First-principles data

compound  symmetry  functional  volume per atom [A^3/atom]  measured
lucabindiite (As4ClKO6)  -  HSE06 hybrid DFT  18.3  volume = 17.68 Å³/atom (diffraction)
GaHf2Li  Fm-3m  GGA-PBEsol  17.4  -
CHfNNb  R3m  r2SCAN meta-GGA  11.5  -
AgCl6RbSn  P312  PET-OMat-S (machine-learned potential)  33.4  -